DFT results

LDA+U run on Pb₃SnTi₂O₉ (space group Cm), ε_[010] = -0.5%, uniaxial (remark: doubtful: the cell may not be fully relaxed) finished: hole effective mass (harmonic mean over directions) = 0.571 m₀
r²SCAN run on TaW₂Mo₂C₅ (space group P6̄m2) finished: crystal density = 12.56 g/cm3, average distance from each atom to its closest neighbor = 2.194 angstrom, lattice parameter a = 2.934 angstrom, lattice constant c = 28.39 angstrom
LDA run on anatase-type ZrO₂ (space group I4₁/amd), at the lattice parameters of SnO₂ (remark: without LO-TO splitting) finished: highest Γ-point phonon frequency = 670 cm-1 [experiment: unstrained ZrO2 (monoclinic, P21/c): highest zone-centre phonon 753 cm⁻¹ (powder, Raman spectroscopy)]
SevenNet-0 (machine-learned potential) run on orthorhombic ZnSiN₂ (space group Pna2₁) finished: volume = 10.6 Å³ per atom
MACE-MPA-0 (machine-learned potential) run on PbTiO₂Te (space group I4mm) (remark: doubtful: it relaxed to a cell whose proportions differ from the given one's by over 8%) finished: volume = 18.5 Å³ per atom
r²SCAN run on SbAl₅PAs₅ (space group Cm) finished: me* = 0.34 m₀
HSE06@PBE run on LiPb₂O₆I (space group Fm3̄m) finished: theoretical band gap = 3.88 eV
optB86b-vdW run on TlGaBi₂ (space group P4/mmm), +2% biaxial strain in (001), no Poisson relaxation (remark: doubtful) finished: electronic DOS in a window of about ±0.2 eV centered on the Fermi energy = 0.457 states/eV per atom, mean magnitude of the group velocity on the Fermi surface = 6.196 10⁵ m/s
SevenNet-0 (machine-learned potential) run on Ga₂O₃ (space group R3̄), [0001] axis strained by +2.4%, remaining dimensions unchanged finished: strain energy per atom = 4.140 meV per atom, stress along the uniaxial loading direction (positive for tension) = 5.163 GPa
rVV10 run on Cd3Cu2MgO6 (space group P4mm) finished: volume = 14.1 Å³ per atom
r²SCAN run on Zr₂TiPdSi₄ (space group Pm), ε_[001] = +3%, uniaxial finished: volume = 16.4 Å³ per atom
HSE06+D3(BJ) run on Na₄SrSe₂F₂ (space group P4/mmm) finished: theoretical band gap = 2.29 eV
GW (G0W0 from PBE) run on PbZrO₂Se (space group P4mm), biaxially strained by +2% in the (100) plane finished: theoretical smallest valence-to-conduction band gap at the same k-point = 3.328 eV
GGA-PBEsol run on YSc₄N₅ (space group R3̄m), ε_[0001] = -1%, uniaxial finished: strain energy per atom = 1.460 meV per atom, stress along the uniaxial loading direction (positive for tension) = -3.769 GPa
PET-OMat-S (machine-learned potential) run on Ni3PSn2Cl (space group R3m), -2% uniaxial strain along [11-20] finished: strain energy per atom = 1.525 meV per atom, stress along the uniaxial loading direction (positive for tension) = -1.492 GPa
MACE-MPA-0 (machine-learned potential) run on CaPbTi2O6 (space group Pmm2) finished: bulk modulus B0 = 78 GPa
GGA-PBE run on Ni2PtPd (space group P4/mmm) finished: crystal density = 13.05 g/cm3, average distance from each atom to its closest neighbor = 2.633 angstrom, lattice parameter a = 2.716 angstrom, lattice constant c = 7.223 angstrom, average nearest-neighbor distance at the 12-coordinate Ni site = 2.663 angstrom
LDA run on In2Si2O7 (space group C2/m), +3% biaxial strain in the (100) plane, other dimensions held finished: average distance from each atom to its closest neighbor = 1.741 angstrom, shortest In nearest-neighbour distance = 2.147 angstrom, distance from indium to the furthest atom in its first coordination sphere = 2.246 angstrom
r²SCAN run on NiCu₂Zn (space group P4/mmm) finished: enthalpy of formation = -0.12 eV/atom
GGA-PBEsol run on PtAu (space group Pm3̄m) finished: electronic DOS in a window of about ±0.2 eV centered on the Fermi energy = 0.714 states/eV per atom, mean magnitude of the group velocity on the Fermi surface = 4.821 10⁵ m/s, GH = 34.59 GPa, E_Hill = 98.66 GPa, energy per atom referenced to the CuPt-type structure = 95.89 meV per atom, Poisson's ratio νH in the Hill approximation = 0.426
PBE+D3(BJ) run on chalcopyrite CdSiAs₂, biaxially strained by +4.5% in the (001) plane (remark: without LO-TO splitting) finished: highest Γ-point phonon frequency = 378 cm-1
r²SCAN run on CdVO₃ (space group Cmmm) finished: largest on-site spin moment = 1.076 μB, energy relative to the Cmcm phase = 329.2 meV per atom
GGA-PBEsol run on AlGa₃O₆ (space group R3̄) (remark: doubtful: it includes the strain energy of another functional's geometry) finished: enthalpy of formation = -2.18 eV/atom
GGA-PBEsol run on NiCu (space group P-6m2) finished: density of states at the Fermi energy = 0.742 states/eV per atom